Simulation summary

crystal  symmetry  theory  shear modulus [GPa]  elastic modulus (E) [GPa]  expt.
SrCa2Pt2Zn2P4  P-3m1  r2SCAN  44  112  -
Ge1 Ru2 Si1  P2_1, No. 4  r2SCAN  101  259  -
Nb6 Zr1  R-3, No. 148  r2SCAN  13  39  -
B2 Be1 Ge1 N4  I-42m, No. 121  r2SCAN  238  560  -
Bi1 Lu7 Mo4 O24  P2, No. 3  r2SCAN+U  77  201  -
Ca1 Ga3 N3  R3m, No. 160  r2SCAN  102  248  -
B4 Be1 Si1 Zr3  P-6, No. 174  r2SCAN  182  418  -
H1 Mg6 N1 Sn2  Fm-3m, No. 225  r2SCAN  42  104  -
Ge1 Mg4 O12 Pb1 V2  I2_12_12_1, No. 24  r2SCAN  59  152  -
O6 Sc1 Y3  R-3, No. 148  r2SCAN  68  179  -
Sc2Ni2GeTe  I-42d  r2SCAN  71  176  -
Hf1 Nb5 Ta2  R-3m, No. 166  r2SCAN  44  121  -
Ba1 La4 O6  Cmcm, No. 63  r2SCAN  43  114  -
Be2 K2 O9 Si3  P2_1/c, No. 14  r2SCAN  50  124  -
Co1 Ge6 Na9 O18  R3c, No. 161  r2SCAN+rVV10  51  128  -
Bi3 Te2 Tl1  P-3m1, No. 164  r2SCAN+rVV10  25.1  62.1  -
B2 Mo1 O6 Sc1  R-3, No. 148  r2SCAN  81  212  -
Cd8 Se1 Te7  F-43m, No. 216  r2SCAN+rVV10  14  37  -
O2 Si1  Fddd, No. 70  r2SCAN  59  149  O2 Si1 (amorphous, fused quartz): shear modulus = 31.2 GPa (298 K), Young's modulus = 70 GPa
TlCu2Se2  I4/mmm  r2SCAN  18  46  -
Nb3 Sn2 Ta3  R32, No. 155  r2SCAN  24  69  -
Ca3 Cl12 Ge2  C2/m, No. 12  r2SCAN+rVV10  7  17  -
O4 Pt1 Sn1  P2/m, No. 10  r2SCAN  92  242  -
Ca4 Sn1 Te5  C2/m, No. 12  r2SCAN+rVV10  26  66  -
Ag1 Pt2  P6_3/mmc, No. 194  r2SCAN  64  173  -
Ge1 Li3 Pt4  R-3m, No. 166  r2SCAN  69  179  -
Ag1 O12 Pb2 V3 Zn2  I4_1/acd, No. 142  r2SCAN+U  39  105  -
wurtzite GaAs  -  r2SCAN  47  116  GaAs (F-43m): shear modulus = 46.6 GPa, Young's modulus = 116 GPa
B3 Ru2  P6_3/mmc, No. 194  r2SCAN  190  475  -
Fe8 Ni1 Rh3  P4/mmm, No. 123  r2SCAN  87  228  -
Ge3 Si1  P3m1, No. 156  r2SCAN  60  142  -
Hf1 Lu4 O8  Cmc2_1, No. 36  r2SCAN  50  136  -